Calculated properties

1. CoAl [P63/mmc]: WC DOS within ~0.2 eV of EF 0.837 states/eV per atom, spin polarization P close to the Fermi level -14.09 %, maximum local spin moment 0.515 Bohr magnetons
2. ordered Ca₀.₅Ba₀.₅Hf₀.₅Zr₀.₅O₃ [Pm, #6], uniaxial strain ε = +3% along [100]: TPSS calculated smallest direct gap 3.981 eV
3. SnGe₇Si₄ [Cm, #8]: PET-OMat-S (machine-learned potential) E_f 0.05 eV atom⁻¹
4. PdCo₂NiSi₈ [C2/m, #12]: GFN1-xTB (tight binding) frequency of the lowest Γ-point optical mode (negative values denote imaginary frequencies) -34.24 1/cm
5. SrGaAl₂Si [P3̄m1, #164], uniaxial strain ε = -2% along [11̄00]: PET-MAD-S 1.6 (machine-learned potential) energy difference ΔE with respect to the unstrained lattice 2.144 meV/atom, uniaxial stress (tension positive) -1.418 GPa
6. ordered Sn₀.₂₅Ge₀.₇₅Te [Pm, #6], (001)-plane biaxial strain: +3%, cell clamped out of plane: DFT-LDA energy difference ΔE with respect to the unstrained lattice 12.33 meV/atom, mean in-plane normal stress in the tension-positive convention 2.337 GPa
7. ordered Ga₀.₅Al₀.₅P₀.₂₅As₀.₇₅ [Cm, #8], uniaxial strain ε = -1% along [100]: PBE+D4 electron band mass 0.09 m_0
8. WSSe [P3̄m1, #164], ε_biax = +3% in the (0001) plane: GLLB-SC calculated smallest direct gap 1.571 eV [experimental value: WSSe (alloy, P63/mmc): optical gap 1.77 eV (1 layer, micro-photoluminescence peak)]